Calculated properties

## A15 Mo3Si (Pm-3n), Sr substituting for Mo, 1 in 24
WC results
density of states N(E) averaged over approximately EF ± 0.4 eV: 0.514 states/eV per atom

## tetragonal Ru-Pt-Ni-Al compound Ru2Pt2NiAl5 (P4/mmm)
PBEsol results
remark: doubtful
density of states N(E) averaged over approximately EF ± 0.2 eV: 0.431 states/eV per atom

## HfZr2TiN4 (P-6m2), (11-20) surface, 7.7 Å film
MACE-MPA-0 (machine-learned potential) results
surface energy σ: 2.2 J/m2

## TaNb2Mo5 (I4/mmm), (100) surface, 11.2 Å film
rMS-RPBEl results
workfunction: 4.3 eV

## rhombohedral Ca-Mg-Y-Au compound CaMgY2Au4 (R-3m), cadmium-on-calcium substitution (Cd(Ca)), 1 in every 4 substituted
rev-vdW-DF2 results
density of states N(E) averaged over approximately EF ± 0.4 eV: 0.555 states/eV per atom

## hexagonal potassium lithium sulphate (P63)
r2SCAN results
a-axis length: 5.111 Å
c-axis lattice parameter: 8.709 Å
observed: a = 5.142, c = 8.634 Å (diffraction)

## cubic magnesium beryllium carbide (MgBe7C4) (P-43m)
PBEsol results
V/N: 7 A^3/atom

## trigonal Ga4B2As3Sb3 (P3m1)
r2SCAN results
formation energy from the elements: 0.1 eV/atom